Within a calculation of effective masses (r²SCAN on HSE06's structure, without spin-orbit coupling), K3Ta(O2)4 (#121) is found to have a holes' distance to the next band at their edge of 0.26 eV. AgCuZnGeTe4 (#82) was studied in r²SCAN, of the electrons alone, at long wavelengths, where its birefringence equals 0.121 and its refractive index equals 3.627. Fe5B3(110) surface (#140) was studied in r²SCAN, where its surface energy equals 2.83 J/m². Within AMSET without the carriers' screening of phonons (r²SCAN's bands fitted to HSE06's, with spin-orbit coupling), SnSiO3 (R-3) is found to have a mobility of holes at 900 K by AMSET of 14 cm²/(V s), a peak power factor with holes at 900 K by AMSET of 2.8 μW/(cm K²), a Seebeck coefficient with 10¹⁹ holes per cm³ at 900 K by AMSET of 295 μV/K, a peak figure of merit with holes at 900 K for an assumed lattice of 0.21, a mobility of holes at 900 K by AMSET along the second-best axis of 15 cm²/(V s) and a rate at which polar phonons scatter holes in the pure crystal at 900 K of 268.9 per ps. Within r²SCAN+rVV10, from the optical spectrum, Sc5Sb4S (#166) is found to have a plasma energy of the free electrons of 2.71 eV. NaPd2Te3 (#164) was studied in r²SCAN, where its volume equals 27.2 Å³ per atom. Ag2CdSiTe4 (#82) (temperature: 300) was studied in r²SCAN, where its lattice thermal conductivity in its best direction at 300 K by the Boltzmann equation in r2SCAN equals 1.02 W/(m K), its mean lattice thermal conductivity with one isotope of each element at 300 K by the Boltzmann equation in r2SCAN equals 1.03 W/(m K), its share of the heat-carrying phonons' scattering that is by four-phonon collisions at 300 K by the Boltzmann equation in r2SCAN equals 27.5 %, its free path beyond which half of the heat is carried at 300 K by the Boltzmann equation in r2SCAN equals 56.4 nm, its lattice thermal conductivity along a at 300 K by the Boltzmann equation in r2SCAN equals 1.02 W/(m K) and its lattice thermal conductivity along b at 300 K by the Boltzmann equation in r2SCAN equals 1.02 W/(m K). Within Boltzmann equation in r²SCAN, spinel MgRh2O4 (#227) is found to have a share of the lattice thermal conductivity that is tunnelling between modes at 300 K by the Boltzmann equation in r2SCAN of 0.70 %, a ratio of the best direction's lattice thermal conductivity to the worst's at 300 K by the Boltzmann equation in r2SCAN of 1.00, a lattice thermal conductivity in its worst direction at 300 K by the Boltzmann equation in r2SCAN of 55.92 W/(m K), a mean width of the phonons, as a share of their frequency, at 300 K by the Boltzmann equation in r2SCAN of 0.46 % and a mean lattice thermal conductivity in r2SCAN at 300 K of 55.9 W/(m K). Within HSE06, Ca2MgWO6 (#14) is found to have a computed band gap of 4.87 eV. SbSe4I (#12) was studied in vdW-DF-cx, where its volume equals 28.2 Å³ per atom. The (0001) surface of Y4TeS2 (R-3m) was studied in r²SCAN+rVV10, where its surface energy equals 1.13 J/m². Within r²SCAN, LaScTeO6 (#163) is found to have a magnetic moment of 0.00 μB per atom. Sb8Te3 (#166) was studied in r²SCAN+rVV10, where its transmittance of daylight through a film 10 nm thick equals 8 %, its plasmonic quality −ε1/ε2 at 633 nm equals 0.24, its reflectance at 633 nm equals 72 %, its contrast of the reflectance between polarisations at 633 nm equals 0 points, its mean ε2 of the transitions between bands from 800 to 2500 nm equals 51.4 and its mean absorption of a small sphere in water from 700 to 1350 nm equals 2.0 μm² per μm³. Within HSE06+D3, CeSCl (Pbca) (remark: the magnetic order is undecided) is found to have a largest atomic moment of 0.98 μB, a magnetisation of 0.15 T and a lead of parallel spins over the best other order of 0.0 meV per magnetic atom. CaCe2ThN4(105) surface (#139) was studied in r²SCAN, where its surface energy equals 1.05 J/m². Sc2In4O9 (#165) was studied in r²SCAN, where its volume equals 12.4 Å³ per atom. Within HSE06, Cs3Cr2Br9 (P63/mmc) is found to have a computed least direct gap of 3.14 eV. BiSb3S6 (#11) was studied in HSE06 with spin-orbit coupling, on the junction's k-mesh, where its computed band gap of the junction's crystal, with spin-orbit coupling equals 1.24 eV. Sc2Au (#62) was studied in r²SCAN, where its bulk modulus equals 91 GPa. HgCd4S5 (#160) was studied in phonons at Γ and the response to a field (r²SCAN+rVV10), where its static permittivity, as AMSET was given it equals 10.9 and its polar phonon's effective energy equals 28 meV. Ag2CdGeS4 (#82) was studied in HSE06, where its computed band gap equals 1.95 eV. Measurements on Ag2CdGeS4 (Pna21) find an optical gap of 2.32 eV (at an unstated temperature, by diffuse reflectance spectroscopy). Ce7ZrO16 (P4/mmm) was studied in r²SCAN, where its magnetic moment equals 0.00 μB per atom. Within r²SCAN, U2NiGe2 (#12) is found to have a computed band gap of 0.00 eV. Na2MnCl4 (Pbam) was studied in r²SCAN, where its formation energy equals -1.89 eV per atom.